Calculated properties

Ag3Hg (Pm-3m) was studied in r²SCAN, where its net moment equals 0.00 μB per atom.
Within r2SCAN+rVV10, RbK2InAs2 (Ibam) is found to have a net moment of 0.00 μB per atom.
ErHg2 (P6/mmm) was studied in r²SCAN (remark: 4f moments left out), where its net moment equals 0.00 μB per atom.
Within r²SCAN, melilite-type Y2Be2SiO7 is found to have a net moment of 0.00 μB per atom.
Within r2SCAN+rVV10, AgScS2 (P-3m1) is found to have a net moment of 0.00 μB per atom.
ordered IrSb2.25As0.75 (R3) was studied in r²SCAN, where its net moment equals 0.00 μB per atom.
Within r2SCAN+rVV10, InGa3S4 (Cmce) is found to have a net moment of 0.00 μB per atom.
BiRuF6 (R-3) was studied in r²SCAN (remark: the magnetic order is undecided), where its net moment equals 0.00 μB per atom.
Ti6InSb (Pm-3) was studied in r²SCAN, where its net moment equals 0.87 μB per atom.
NaSbO3 (Cmcm) was studied in r²SCAN, where its net moment equals 0.00 μB per atom.
Within r²SCAN, HfS (Fm-3m) is found to have a net moment of 0.00 μB per atom.
Within HSE06+D3, Ga5AsTe4 (R3m) is found to have a net moment of 0.00 μB per atom.
ordered MnGe0.5Si0.5 (P2_1) was studied in r²SCAN, where its net moment equals 1.06 μB per atom. In experiments on MnGe0.5Si0.5 (alloy, B20 cubic chiral, P213), the saturation moment per atom is 0.5 μB (high-field magnetization).
Zr3SnO8 (P1) was studied in HSE06, where its net moment equals 0.00 μB per atom.
delafossite CuRhO2 (R-3m) was studied in r2SCAN+U, where its net moment equals 0.00 μB per atom.
Within r²SCAN, BiCu3S4 (Pmn21) is found to have a net moment of 0.00 μB per atom.
Within r2SCAN+rVV10, SnP2S6 (R3) is found to have a net moment of 0.00 μB per atom.
LuBO3 (P6_3/m) was studied in PBE0, where its net moment equals 0.00 μB per atom.
Cs7O2I3 (Cmmm) was studied in r2SCAN+rVV10, where its net moment equals 0.00 μB per atom.
Ga3Al2As5 (C2) was studied in HSEsol, where its net moment equals 0.00 μB per atom.
Within r²SCAN, In3Al5O12 (Ia-3d) is found to have a net moment of 0.00 μB per atom.
HfGeO4 (Cmmm) was studied in r²SCAN, where its net moment equals 0.00 μB per atom.
HXeF (R3m) was studied in r2SCAN+rVV10, where its net moment equals 0.00 μB per atom.
La4InS3 (Pm-3m) was studied in r²SCAN, where its net moment equals 0.00 μB per atom.